DFT results

Crystal & Symmetry & System & measured & Functional & Result \\
\hline
BP & - & isolated sheet & - & r2SCAN+D3(BJ) & mean in-plane Young's modulus of the sheet 144.7 N/m \\
monoclinic YScTi$_2$O$_7$ & C2 & under uniaxial strain of -1% in the [100] direction & - & PBEsol & longest distance from Sc to its first shell of neighbours 2.214 Å; mean transverse strain 0.475 % \\
MnFeCo4Ni2 & P3m1 & -2% biaxial strain in the (0001) plane & - & PBEsol & volume 10.1 Å³ per atom \\
MgO & Fm-3m & - & band gap 7.8 eV & PBE+D3 & computed band gap 4.73 eV \\